Computed values

compound  symmetry  method  result  observed
MgK2Cl2F2  No. 139  r2SCAN  calculated minimum direct band gap 6.47 eV  -
LiAsF4  No. 5  HSE06  calculated minimum direct band gap 6.74 eV  -
arsenolite (arsenious oxide)  -  HSE06  calculated minimum direct band gap 5.47 eV  band gap = 4.0 eV (senarmontite type)
Ti2MnI6  No. 162  r2SCAN+U+rVV10  calculated minimum direct band gap 2.00 eV  -
ScTl3F6  No. 15  HSE06  calculated minimum direct band gap 5.12 eV  -
PtTl2F6  No. 164  HSE06  calculated minimum direct band gap 3.99 eV  -
MnCa2SbO6  No. 2  r2SCAN+U+rVV10  calculated minimum direct band gap 1.21 eV  -
Li3PS4  Pmn21  HSE06  calculated minimum direct band gap 3.91 eV  -
Na3AgTe2  R-3c  HSE06  calculated minimum direct band gap 2.96 eV  -
TlI-type silver monochloride  No. 63  HSE06  calculated minimum direct band gap 3.52 eV  AgCl (Fm-3m): smallest direct gap = 5.1 eV (roughly, at an unstated temperature, from the absorption edge)
AlScMgO4  No. 160  HSE06  calculated minimum direct band gap 6.12 eV  -
HfCuRbS3  No. 63  HSE06  calculated minimum direct band gap 1.67 eV  band gap = 1.7 eV (powder, diffuse reflectance)
Mg3Tl2Te4  No. 134  HSE06  calculated minimum direct band gap 2.04 eV  -
MoTlCl4  No. 12  HSE06  calculated minimum direct band gap 3.44 eV; ρ 4.20 g/cm³  -
ScBa2LiO4  No. 123  HSE06  calculated minimum direct band gap 3.25 eV  -
Ge2As2Te  No. 36  HSE06  calculated minimum direct band gap 1.06 eV  -
CrVMoO7  R3  r2SCAN+U  calculated minimum direct band gap 2.53 eV  -
AlLiRb2F6  No. 166  HSE06  calculated minimum direct band gap 9.80 eV  -
TlF3  Pnma  HSE06  calculated minimum direct band gap 3.33 eV  -
HgLi2O2  No. 70  HSE06  calculated minimum direct band gap 4.67 eV; ρ 7.03 g/cm³; E_hull (compound itself excluded from the hull) 118 meV atom⁻¹  -
CdVBr4  P2/m  HSE06  calculated minimum direct band gap 3.22 eV  -
lithium silicofluoride  No. 149  PBE0  calculated minimum direct band gap 11.74 eV; ρ 2.88 g/cm³; E_hull (compound itself excluded from the hull) 23 meV atom⁻¹  Li2SiF6 (hexagonal, P321): density = 2.8 g/cm³
KMn2Zn2As3  Pmmm  r2SCAN  calculated minimum direct band gap 1.25 eV  -
W2YAgO8  No. 2  HSE06  calculated minimum direct band gap 3.36 eV  -